{"formula": "Cs2ClBr", "sg": "P4/mmm", "xc": "DFT (PBE)", "G_Hill [GPa]": 6.89, "modulus of elasticity (Hill average) [GPa]": 17.63, "single-crystal elastic constant C11 [GPa]": 29.53, "single-crystal elastic constant C12 [GPa]": 5.16, "single-crystal elastic constant C13 [GPa]": 5.31}
{"formula": "kagome LuMn6Sn6", "sg": "P6/mmm", "xc": "DFT (PBE)", "magnetic moment per atom [μB/atom]": 1.0}
{"formula": "ordered Sn0.5Ge0.25Si0.25", "sg": "Pmm2", "xc": "PET-OMat-S (machine-learned potential)", "K_0 [GPa]": 48}
{"formula": "BePdF6", "sg": "R-3", "case": "-2.4% biaxial strain in the (0001) plane", "xc": "SevenNet-l3i5 (machine-learned potential)", "mean atomic volume [Å3/atom]": 10}
{"formula": "Ti2TaCo6Al3", "sg": "Pmm2", "case": "+1.5% biaxial strain in the (001) plane", "xc": "DFT (PBEsol)", "mean atomic volume [Å3/atom]": 13}
{"formula": "wurtzite BP", "case": "at 5 GPa", "xc": "DFT-LDA", "mean atomic volume [Å3/atom]": 11, "experiment": "BP (F-43m) at ambient pressure: volume = 11.68 Å³/atom (diffraction)"}
{"formula": "Au3AgIn", "sg": "P3m1", "case": "-2% biaxial strain in the (0001) plane", "xc": "DFT (PBE)", "DOS within ~0.2 eV of E_F [states/eV per atom]": 0.328}
{"formula": "rutile GeO2", "sg": "P42/mnm", "case": "-2% biaxial strain in the (001) plane", "xc": "DFT (PBE)", "out-of-plane strain ε_⊥ for the (001) orientation [%]": 1.319}
{"formula": "Cd3 Mg2 S1 Te4", "sg": "Cm", "xc": "PET-MAD-S 1.6 (machine-learned potential)", "E_f [eV per atom]": -0.8}
{"formula": "Mg5 O6 Zn1", "sg": "C2/m", "case": "+3% shear strain between [001] and [010]", "xc": "DFT (PBEsol)", "remark": "doubtful", "harmonic mean of the directional hole effective masses [m_0]": 1.707}
{"formula": "Cd1 O3 Sn1", "sg": "C2/m", "case": "-2% biaxial strain in the (001) plane", "xc": "PET-OMAD-S (machine-learned potential)", "mean atomic volume [Å3/atom]": 13}
{"formula": "Si2 Ti1", "sg": "Cmcm", "case": "on the lattice of HfSi2", "xc": "DFT (PBE)", "DOS within ~0.2 eV of E_F [states/eV per atom]": 0.317, "free-carrier plasma energy averaged over all directions [eV]": 2.833, "ρ_0λ averaged over transport directions [10⁻¹⁶ Ω m²]": 26.09, "experiment": "unstrained Si2 Ti1 (Fddd): plasma energy = 4.2 eV (Drude fit to optical constants)"}
{"formula": "PbZnO2", "sg": "P4mm", "xc": "rev-vdW-DF2", "lattice parameter along the a axis [Å]": 4.009, "lattice constant c [Å]": 4.073, "crystal density [g cm⁻³]": 7.726, "nearest-neighbor distance averaged over all atoms [Å]": 2.118, "shortest center-to-vertex distance in the O coordination polyhedron [Å]": 2.033, "maximum first-shell O–neighbour separation r_max [Å]": 2.033}
{"formula": "Sr2HfGeO6", "sg": "Fm-3m", "xc": "r2SCAN meta-GGA", "remark": "without LO-TO splitting", "maximum zone-center phonon frequency (no LO-TO splitting) [cm^-1]": 850}
{"formula": "Co2 Ir1 Pt1 Si4", "sg": "Pm", "xc": "MACE-MPA-0 (machine-learned potential)", "mean atomic volume [Å3/atom]": 13}
{"formula": "TiSnSe4", "sg": "P2/m", "case": "-3% biaxial strain in the (100) plane", "xc": "r2SCAN+D3(BJ)", "mean atomic volume [Å3/atom]": 24}